Ru2TaVO8 (space group Imm2) / PET-MAD-S 1.6 (machine-learned potential) / average volume per atom: 10.6 Å^3/atom
UCo₅Si₃ (space group No. 123), +1.5% biaxial strain in the (001) plane / PBEsol / relative change in the (001) interplanar spacing: -4.235 %
Fe₂Co₂In (space group No. 166) / LDA / B0: 201 GPa
Ni₃In₂Te₂ (space group No. 12), +1.5% biaxial strain in the (100) plane, other dimensions held / PBEsol / theoretical VBM–CBM gap: 0.00 eV
lanthanum chromium oxide (LaCrO₃) (space group No. 167) / PBEsol / formation energy from the elements: -2.90 eV/atom; vs experimental value: LaCrO3 (Pnma): formation enthalpy = -1536 kJ/mol (298.15 K, from solid-state cell emf measured at 875-1175 K)
coronene (C₂₄H₁₂) (space group No. 14), at 1 GPa / HSE06+D3(BJ) (remark: without LO-TO splitting) / ω_max(Γ): 3249 cm⁻¹
La₄Al₂O (space group No. 139) / HISS / theoretical VBM–CBM gap: 0.00 eV
RhSnS (space group No. 14) / MS-PBEl / 50th-percentile optical transition energy: 2.356 eV